Calculations on ZrNCl [P4/nmm] with HSE yield a theoretical band gap of 3.36 eV. Measurements on ZrNCl (R-3m) find a band gap of 3.0 eV.

With r²SCAN, we obtain for Ag2MgCl4 [Cmmm] a theoretical band gap of 2.10 eV.

With HSE, we obtain for CoSbS [P213] a theoretical band gap of 1.40 eV. In experiments on CoSbS (Pbca), the band gap is 0.69 eV (thermal gap from high-temperature resistivity, Arrhenius fit of resistivity).

With r²SCAN, we obtain for Ba2SrTeO6 [R-3] a theoretical band gap of 4.26 eV.

Calculations on Pt2AuS2Cl2 [C2/m] with r²SCAN+D4 yield a theoretical band gap of 0.32 eV.

With HSE, we obtain for Os2Si3 [P-4c2] a theoretical band gap of 1.27 eV. As measured, Os2Si3 (Pbcn) has a band gap of 2.3 eV (direct, approximate).

With r²SCAN+U, we obtain for La2MnSiO6 [R-3] a theoretical band gap of 3.17 eV.

With HSE, we obtain for NiGaO(AsO4) [C2/c] a theoretical band gap of 3.80 eV.

With r²SCAN+rVV10, we obtain for CuAuS4 [P2_1/m] a theoretical band gap of 0.09 eV.

Calculations on CaHfO3 [R3c] with HSE yield a theoretical band gap of 6.41 eV.

Calculations on TlZnVO4 [P6_3] with HSE yield a theoretical band gap of 4.59 eV.

With HSE, we obtain for Nb2I5Br3 [P1] a theoretical band gap of 1.40 eV.

Calculations on LiBeCl3 [C2/m] with r²SCAN0 yield a theoretical band gap of 8.59 eV.

Calculations on MgAl2Se4 [P3m1] with HSE yield a theoretical band gap of 0.52 eV.

Calculations on ThCuAsO [P4/nmm] with r²SCAN yield a theoretical band gap of 0.00 eV.

With r²SCAN, we obtain for Cs2SiF6 [Fm-3m] a theoretical band gap of 8.09 eV.